When KSeCN (Pbcm) is calculated with r2SCAN+rVV10, the average volume per atom is 21.8 Å³ per atom. We ran r2SCAN meta-GGA on Mg4Rh2H11 (P4mm) and found that its average volume per atom is 8.4 Å³ per atom. We ran r2SCAN+rVV10 on CrRbSCl (No. 129) and found that its average volume per atom is 25.5 Å³ per atom. We ran r2SCAN meta-GGA on filled skutterudite Fe4CeAs12 and found that its average volume per atom is 16.6 Å³ per atom. When Be2PdRh (No. 65) is calculated with r2SCAN meta-GGA, the average volume per atom is 10.8 Å³ per atom. When Tl2IF (No. 166) is calculated with r2SCAN+rVV10, the average volume per atom is 29.3 Å³ per atom. When Li2NiO3 (C2/m) is calculated with r2SCAN meta-GGA, the average volume per atom is 7.9 Å³ per atom. Experiment gives BiAgS2 (P-3m1) a volume of 22.79 Å³/atom (diffraction). We ran r2SCAN meta-GGA on BiAgS2 (No. 12) and found that its average volume per atom is 22.9 Å³ per atom. As measured, Co3O4 (Fd-3m) has a volume of 9.43 Å³/atom (301 K, diffraction). When cubic Co3O4 is calculated with r2SCAN+U, the average volume per atom is 9.4 Å³ per atom. We ran HSE06 hybrid DFT on cubic antiperovskite Mg3AsN and found that its average volume per atom is 14.9 Å³ per atom. In experiments on RbNbO3 (Amm2), the volume is 13.63 Å³/atom (300 K, diffraction). When perovskite-type RbNbO3 (Amm2) is calculated with DFT (PBEsol), the average volume per atom is 13.5 Å³ per atom. We ran HSE06 hybrid DFT on MoHg2Te2O8 (No. 15) and found that its average volume per atom is 24.9 Å³ per atom. In the lab, YP (Fm-3m) shows a volume of 22.57 Å³/atom (diffraction). When rock-salt YP (Fm-3m) is calculated with r2SCAN meta-GGA, the average volume per atom is 22.9 Å³ per atom. When SnMg2S4 (No. 139) is calculated with r2SCAN meta-GGA, the average volume per atom is 20.2 Å³ per atom. When In3ICl2 (No. 63) is calculated with r2SCAN+rVV10, the average volume per atom is 30.7 Å³ per atom. We ran r2SCAN+rVV10 on TlSe3Cl (No. 3) and found that its average volume per atom is 28.8 Å³ per atom. We ran r2SCAN meta-GGA on Pt3TiSc2 (No. 123) and found that its average volume per atom is 17.1 Å³ per atom. When PaO5I (No. 31) is calculated with r2SCAN meta-GGA, the average volume per atom is 17.5 Å³ per atom. When ZrB2 (P6/mmm) is measured, the volume is 10.18 Å³/atom (diffraction). We ran r2SCAN meta-GGA on AlB2-type ZrB2 (P6/mmm) and found that its average volume per atom is 10.3 Å³ per atom. When AgPtY2 (No. 26) is calculated with r2SCAN meta-GGA, the average volume per atom is 23.2 Å³ per atom. When ordered GeTe0.5Se0.5 (No. 8) is calculated with r2SCAN meta-GGA, the average volume per atom is 25.9 Å³ per atom. When Nb2CS (No. 160) is calculated with r2SCAN meta-GGA, the average volume per atom is 13.6 Å³ per atom. When Hf2GeO6 (No. 44) is calculated with r2SCAN meta-GGA, the average volume per atom is 11.2 Å³ per atom. We ran r2SCAN+rVV10 on HgCs2S2 (No. 72) and found that its average volume per atom is 34.8 Å³ per atom. We ran r2SCAN+rVV10 on Pt2TlSe3 (No. 164) and found that its average volume per atom is 23.0 Å³ per atom. We ran r2SCAN meta-GGA on Al2CaSe4 (No. 66) and found that its average volume per atom is 25.4 Å³ per atom. When Bi2Ca4Te3Br2 (No. 164) is calculated with r2SCAN+rVV10, the average volume per atom is 33.9 Å³ per atom. When SnN2H6Br2 (No. 5) is calculated with r2SCAN meta-GGA, the average volume per atom is 15.8 Å³ per atom. As measured, TaIr (Pmma) has a volume of 15.47 Å³/atom (diffraction). We ran r2SCAN meta-GGA on TaIr (P4/mmm) and found that its average volume per atom is 15.8 Å³ per atom. Experiment gives TiO2 (P42/mnm) a volume of 10.39 Å³/atom (300 K, diffraction). When TiO2 (No. 65) is calculated with r2SCAN meta-GGA, the average volume per atom is 10.9 Å³ per atom. We ran r2SCAN meta-GGA on NiZr3Hf3Te2 (No. 38) and found that its average volume per atom is 20.8 Å³ per atom. We ran r2SCAN+rVV10 on IrRhLi2 (No. 62) and found that its average volume per atom is 13.0 Å³ per atom.